DFT results

KBiHf2O6 (potassium bismuth hafnium oxide) (P4/mmm) by HSE06@PBE → calculated lowest direct bandgap 4.311 eV
As2S3Sb2Te3 (Cm) by PET-OMat-S (machine-learned potential) (remark: doubtful: it relaxed to a cell whose proportions differ from the given one's by over 8%) → average volume per atom 31 Å³ per atom
O1-nickel(IV) oxide, +0.5% isotropic strain within the (0001) plane by PBE+D3(BJ) → cell length a 2.832 Å, c-axis lattice parameter 4.374 Å, density ρ 4.956 g/cc, mean nearest-neighbour (NN) spacing 1.885 Å, shortest center-to-vertex distance in the Ni coordination polyhedron 1.885 Å, maximum first-shell bond length around nickel 1.885 Å
CoNiP2Si2 (R3m) by MACE-MPA-0 (machine-learned potential) → heat of formation -0.3 eV per atom
indium(II) sulfide (InS) (Pnnm) by PBE → Debye temperature ΘD from the average sound velocity 196.5 K
ordered Ga0.5Al0.5As (Pmn21) by PBE → average volume per atom 24 Å³ per atom
hafnium(IV) silicate (HfSiO4) (F-43m), -1% isotropic strain within the (111) plane by HSE06@PBE → calculated lowest direct bandgap 6.357 eV
intermetallic IrAl3 (R-3m), uniaxial [1-100] strain of -0.8% by r2SCAN (remark: doubtful) → average electron speed at the Fermi level 6.757 10⁵ m/s
Ca7La (P-6m2), -3% biaxial strain in the (0001) plane by TPSS → near-Fermi-level density of states (DOS, window half-width ≈ 0.2 eV) 1.447 states/eV per atom
cadmium diarsenide (CdAs2) (I4122), +3% isotropic strain within the (001) plane by CHGNet 0.3.0 (machine-learned potential) → lowest q = 0 optical phonon frequency ν_opt (minus sign if imaginary) 34.98 cm-1
monoclinic niobium(IV) telluride (C2/m), -0.8% isotropic strain within the (001) plane by r2SCAN+D3(BJ) → near-Fermi-level density of states (DOS, window half-width ≈ 0.2 eV) 0.376 states/eV per atom, strain energy 1.301 meV per atom, average in-plane stress (tensile positive) -0.859 GPa
Ge2Sc2Te5 (P-3m1), at a pressure of 2 GPa by GLLB-SC → directionally averaged hole effective mass (harmonic mean) 0.293 m_0
hexagonal gadolinium trichloride, +2% uniaxial deformation along [0001], cell otherwise fixed by PBEsol → maximum spin magnetic moment on a single atom 6.792 μ_B, strain energy 1.889 meV per atom, uniaxial stress (tension positive) 1.480 GPa
BCFeSc (P4mm) by r2SCAN → near-Fermi-level density of states (DOS, window half-width ≈ 0.2 eV) 0.439 states/eV per atom, spin polarization around the Fermi energy -40.39 %, maximum spin magnetic moment on a single atom 1.855 μ_B
BaSnS2 (R-3m) by PBE → Debye temperature ΘD from the average sound velocity 254.4 K [measured: BaSnS2 (monoclinic, P21/c): Debye temperature 198 K (powder, calorimetric, heat capacity)]
intermetallic Li2MgSn (P63/mmc) by HSE06 → calculated bandgap energy 0.0 eV